| Crystal | Symmetry | System | experimental value | Functional | Calculated band gap [eV] |
|---|---|---|---|---|---|
| cubic palladium(II) selenide | Fm-3m, #225 | - | PdSe (P42/m): band gap = 0.2 eV (thermal gap) | PBEsol+DMFT | 0.00 |
| blue gold (AuIn2) | - | - | band gap = 0 eV (a metal, no gap) | r2SCAN+SOC | 0.00 |
| orthorhombic Cs3KRb2O6 | Imm2, #44 | -1.2% equibiaxial strain in (001) | - | DFT-HSE06 | 3.22 |
| orthorhombic Pd3S | Cmcm, #63 | +2% (010) biaxial strain, out-of-plane dimension fixed | - | DFT-HSE06 | 0.00 |